DFT results

At the HSE06 level, tetragonal GaYO2S [#99] shows a cell volume per atom of 15.4 Å³ per atom.
At the r2SCAN+rVV10 level, tetragonal Sr4GeS5 [#79] (P = 2 GPa) shows a cell volume per atom of 25.3 Å³ per atom.
At the HISS level, monoclinic SnSi3Ge3C [#8] shows a cell volume per atom of 19.2 Å³ per atom.
According to r2SCAN, Bi5SbWO12 [P1] has a cell volume per atom of 15.5 Å³ per atom.
According to HSE06, monoclinic YLaO3 [#12] has a cell volume per atom of 15.0 Å³ per atom.
According to r2SCAN, tetragonal CuPd2Sc3 [#123] has a cell volume per atom of 17.6 Å³ per atom.
At the PBEsol level, monoclinic YK2SbTe4 [#10] shows a cell volume per atom of 34.6 Å³ per atom.
At the HSE06 level, In4NPAs2 [Amm2] shows a cell volume per atom of 24.1 Å³ per atom.
At the PET-OMat-S (machine-learned potential) level, trigonal MoVC [#157] shows a cell volume per atom of 11.8 Å³ per atom.
According to HSE06, monoclinic Rb4HCl2Br [#10] has a cell volume per atom of 36.7 Å³ per atom.
At the MS-PBEl level, rhombohedral Ga [#166] (P = 3 GPa) shows a cell volume per atom of 20.8 Å³ per atom. Experiment gives Ga (Cmcm) at ambient pressure a volume of 18.68 Å³/atom (257 K, diffraction).
At the PET-OMat-S (machine-learned potential) level, rhombohedral CuCaBaGe [#160] shows a cell volume per atom of 32.5 Å³ per atom.
At the r2SCAN+D3(BJ) level, LuBrI2 [P21/m] (-1.5% biaxial strain in the (010) plane) shows a cell volume per atom of 35.9 Å³ per atom.
According to rSCAN, rhombohedral TiSiC2 [#160] (+1% [0001] uniaxial strain) has a cell volume per atom of 11.7 Å³ per atom.
According to r2SCAN, tetragonal Mo4Ti4C3N [#107] has a cell volume per atom of 12.3 Å³ per atom.
At the LDA level, ScTlGeBr6 [P312] shows a cell volume per atom of 30.7 Å³ per atom.
At the HSE06 level, tetragonal AgMn3As [#115] (remark: doubtful: it relaxed to a cell whose proportions differ from the given one's by over 8%) shows a cell volume per atom of 22.7 Å³ per atom.
At the r2SCAN level, tetragonal AgYTe2 [#113] shows a cell volume per atom of 29.9 Å³ per atom.
At the HSE06 level, Sc2SbSe [P4/mmm] shows a cell volume per atom of 22.8 Å³ per atom.
According to PBEsol, tetragonal AlMo2 [#139] has a cell volume per atom of 15.2 Å³ per atom.
According to HISS+SOC, tetragonal PtNb2 [#140] (biaxially strained by -0.8% in the (001) plane) has a cell volume per atom of 17.2 Å³ per atom.
According to PBEsol, orthorhombic AuRbO2 [#63] has a cell volume per atom of 21.5 Å³ per atom. Experiment gives it a volume of 20.89 Å³/atom (diffraction).
According to vdW-DF2, trigonal TiWSiC3 [#156] has a cell volume per atom of 12.9 Å³ per atom.
According to PBEsol, rhombohedral AlCuGe2O6 [#146] (P = 8 GPa) has a cell volume per atom of 9.1 Å³ per atom.